First-principles data

Calculations on MgScTi [P4/nmm] with optB88-vdW yield a theoretical electronic band gap of 0.0 eV.
Calculations on CaLaSi2 [Amm2] with HSE12 yield a theoretical electronic band gap of 0.0 eV.
With HSE12, we obtain for A15 V3Sn [Pm-3n] (+1% biaxial strain in the (001) plane) a theoretical electronic band gap of 0.0 eV. In experiments on unstrained V3Sn (Pm-3n), the band gap is 0 eV (a metal, no gap).
With ωB97X, we obtain for hexagonal AgAuAl₂O₄ [#187] a theoretical electronic band gap of 6.4 eV.
With HSE06 hybrid DFT, we obtain for orthorhombic In₂GaBP₃Sb [#38] a theoretical electronic band gap of 1.0 eV.
Calculations on hexagonal Lu₄SnN₂S [#187] (at the lattice parameters of Sc₄SnN₂S) with HSE06 hybrid DFT yield a theoretical electronic band gap of 0.0 eV.
Calculations on trigonal ReMoS₃Te [#156] (pressurized to 6 GPa) with rVV10 yield a theoretical electronic band gap of 0.0 eV.
With vdW-DF3-opt1, we obtain for orthorhombic Ti₅Cr [#65] a theoretical electronic band gap of 0.0 eV.
Calculations on cubic K₂HfTeO₆ [#225] with DFT-LDA yield a theoretical electronic band gap of 2.4 eV.
With r2SCAN meta-GGA, we obtain for orthorhombic Cd₂Zn₃S₂Se₃ [#44] (uniaxial strain ∥ [010]: -1.5%) a theoretical electronic band gap of 1.5 eV.
Calculations on Zr3RuCd2 [P4/mmm] with HSE06 hybrid DFT yield a theoretical electronic band gap of 0.0 eV.
With HSE06 hybrid DFT, we obtain for tetragonal LaHfNi [#129] a theoretical electronic band gap of 0.0 eV.
With DFT (PBEsol), we obtain for rhombohedral ordered CaS₀.₅Se₀.₅ [#166] (uniaxial strain ∥ [0001]: -0.75%) a theoretical electronic band gap of 1.9 eV.
Calculations on Mg5SSe4 [R3m] with LAK yield a theoretical electronic band gap of 3.7 eV.
With DD-r2SCANH, we obtain for tetragonal PbSr₃S₄ [#123] (at the lattice parameters of BaSr₃S₄) a theoretical electronic band gap of 2.6 eV.
With DFT-LDA, we obtain for rhombohedral HfSn₂S₆ [#148] a theoretical electronic band gap of 0.5 eV.